RbNiMo2O8 (P-3m1) | PBE+U | net magnetic moment: 0.1 μB per atom
AgAsO₂ (C2, #5) | PW91 | computed band gap: 2.3 eV
hexagonal MnFeP (P-62m) | LDA | volume: 11 Å³ per atom
La2Bi (I4/mmm), +0.75% biaxial strain in the (001) plane | PBEsol | computed band gap: 0.0 eV
Pb₂Ge₃C₅ (C2, #5), keeping the Pb₂Si₃C₅ lattice | LAK | hole mass (harmonic mean over directions): 0.332 m_e
ordered Mg₀.₅Zn₀.₅O (P3m1, #156), uniaxial strain ε = +1.5% along [0001] | vdW-DF-C09 | volume: 12 Å³ per atom
VNaO₂ (C2/m, #12) | WC | density of states within about 0.4 eV of the Fermi level: 0.541 states/eV per atom | largest spin moment on one atom: 1.230 μB [observed: ordered moment 0.98 μB (powder, for V)]
MgLiRbF₄ (P4/mmm, #123), at a pressure of 2 GPa | WC | mean electron effective mass: 0.57 electron masses
L10 ZnPt (P4/mmm, #123), +1% (001) biaxial strain | PBE | density of states within about 0.2 eV of the Fermi level: 0.206 states/eV per atom | mean Fermi velocity: 11.31 10⁵ m/s | energy relative to the unstrained cell: 1.014 meV/atom | mean in-plane stress, positive in tension: 1.604 GPa
CrTaTe4 (P2/m), +2% uniaxial strain along [010], other dimensions held | LDA | density of states within about 0.2 eV of the Fermi level: 0.451 states/eV per atom | spin polarisation near the Fermi level: 3.94 % | largest spin moment on one atom: 2.719 μB
TiNbSr₂O₆ (P4/mmm, #123), uniaxial strain ε = -0.8% along [001] | AM05 | density of states within about 0.2 eV of the Fermi level: 0.199 states/eV per atom
Mo3S5Te, sheet, +2% biaxial strain in its plane | PBEsol | hole mass (harmonic mean over directions): 3.061 m_e | energy relative to the unstrained cell: 10.63 meV/atom | mean in-plane stress, positive in tension: 2.928 N/m
YLa₅O₉ (P3m1, #156), -0.75% (112̄0) biaxial strain | PBE0@PBE | computed smallest direct gap: 6.525 eV
Nb3W2Mo (P3m1), +0.8% uniaxial strain along [11-20] | revPBE | computed band gap: 0.0 eV
HgCd3S2Se2 (P3m1) | PBEsol | volume: 27 Å³ per atom
SiAl₂ (P6₂22, #180) | RPBE | volume: 16 Å³ per atom
Mo₃NbS₈ (Pmm2, #25) | PBE+D3(BJ) (remark: doubtful) | density of states within about 0.4 eV of the Fermi level: 0.241 states/eV per atom
TaSe2, sheet | PBE | formation energy: -0.8 eV per atom
rock-salt BaO (Fm3̄m, #225) | MACE-MPA-0+D3(BJ) (machine-learned potential) | shear modulus (Hill average): 36.16 GPa | Young's modulus (Hill average): 92.26 GPa | elastic constant C11: 127.4 GPa | elastic constant C12: 39.20 GPa | elastic constant C44: 31.65 GPa | Poisson's ratio (Hill average): 0.276 [observed: shear modulus 35.4 GPa, C11 122 GPa (cubic, single crystal, 298 K), C12 50 GPa, C44 33.7 GPa (experimental value quoted from Madelung's handbook), Poisson's ratio 0.297 (isotropic average of measured elastic constants)]
CaF2 (Fm-3m) | PBE | hole mass (harmonic mean over directions): 1.849 m_e
Cs2Sn2Cl3Br3 (Pmm2), +2.4% biaxial strain in the (001) plane | r²SCAN | volume: 39 Å³ per atom
MgCdZn2Te4 (Pm), -1.5% biaxial strain in the (001) plane | PBE+D3 | hole mass (harmonic mean over directions): 0.245 m_e
beta-Si3N4 (P63/m), started as P63/m | MACE-MPA-0+D3(BJ) (machine-learned potential) | volume: 10 Å³ per atom [observed: volume 10.39 Å³/atom (150 K, diffraction)]
GaInAsSb (P3m1, #156) | PET-MAD-S 1.6 (machine-learned potential) | elastic constant C44: 23.24 GPa | Poisson's ratio (Hill average): 0.269 | Vickers hardness (empirical estimate): 4.294 GPa | longitudinal speed of sound in a polycrystal: 4.038 km/s | transverse speed of sound in a polycrystal: 2.270 km/s | elastic Debye temperature: 245.7 K